Sn$_4$GeTe$_5$ (space group No. 79)
functional: r2SCAN meta-GGA
volume: 31.6 Å³ per atom

AuAgPd6In4 (space group P3m1)
functional: MACE-MPA-0 (machine-learned potential)
volume: 17.7 Å³ per atom

ZrPdAg (space group I4mm)
functional: HSE06 hybrid DFT
volume: 18.0 Å³ per atom

B1 SrO
functional: revTPSS
volume: 17.4 Å³ per atom
measured: volume 17.01 Å³/atom (diffraction)

cinnabar-type CdTe
functional: SevenNet-0+D3(BJ) (machine-learned potential)
volume: 30.7 Å³ per atom
measured: CdTe (F-43m): volume 34.01 Å³/atom (diffraction)

GeSc4Se7 (space group P-3m1), +1.5% uniaxial strain along [11-20]
functional: rev-vdW-DF2
volume: 24.0 Å³ per atom

sulvanite-type Cu$_3$NbTe$_4$
functional: r2SCAN meta-GGA
volume: 27.0 Å³ per atom

MoW6 (space group C2/m)
functional: MACE-MPA-0 (machine-learned potential)
volume: 16.0 Å³ per atom

SiGe$_3$ (space group No. 156)
functional: Tersoff (force field)
volume: 21.9 Å³ per atom

Al$_5$WCo$_4$ (space group No. 123)
functional: HISS
volume: 11.7 Å³ per atom

WMoSe4 (space group Cmm2)
functional: GFN1-xTB (tight binding)
remark: doubtful: it relaxed to a cell whose proportions differ from the given one's by over 8%
volume: 19.5 Å³ per atom

InAlS2Se (space group Cmc21), +1.5% biaxial strain in the (010) plane
functional: rev-vdW-DF2
volume: 23.9 Å³ per atom